Calculated properties

We ran PBEsol on Mg₂Zr₂PdPtIn₂ (P-4m2) and found that its calculated band gap is 0.0 eV. We ran GW (G0W0@r2SCAN) on GeIBr₂ (C2/m) (at 1 GPa) and found that its calculated band gap is 4.4 eV. When 6H-ZnS (+3% uniaxial strain along [11-20]) is calculated with MN12-SX, the calculated band gap is 3.0 eV. Experimentally, unstrained ZnS (6H, P63mc) has a band gap of 3.84 eV. We ran HSE06 on Ga2Al2B3Sb7 (R3m) and found that its calculated band gap is 0.2 eV. When Sc₂InAl₂N₅ (P-1) (on the lattice of Sc2InGa2N5) is calculated with HSE06, the calculated band gap is 3.0 eV. When Y₂Pd₃ZnSi₄ (P-4m2) is calculated with HSE06, the calculated band gap is 0.0 eV. When HfPt₂Se₄Te₂ (Cm) is calculated with HSE06+D3(BJ), the calculated band gap is 0.5 eV. When Co₂In (P6₃/mmc) is calculated with OFR2, the calculated band gap is 0.0 eV. When La₂Ni₂O₇ (Fd-3m) is calculated with HSE06, the calculated band gap is 1.4 eV. We ran HSE12s on TaSe₂ (R3m) (at 6 GPa) and found that its calculated band gap is 0.0 eV. Measurements on TaSe2 (R3m) at ambient pressure find a band gap of 0 eV (a metal, no gap). When Ta₄Co₃ (P6/mmm) is calculated with HSEsol, the calculated band gap is 0.0 eV. We ran HSE06+D3 on C28H32HgO9 (C2) and found that its calculated band gap is 3.2 eV. When W₂B₃ (Cmcm) is calculated with HSE06, the calculated band gap is 0.0 eV. When PtCoAl (P63/mmc) is calculated with HSE06, the calculated band gap is 0.0 eV. When Cs₂AuBi (Cmcm) is calculated with LDA, the calculated band gap is 0.6 eV. When PtPdV6Si4 (Pm) (-2% uniaxial strain along [010]) is calculated with HSE12s, the calculated band gap is 0.0 eV.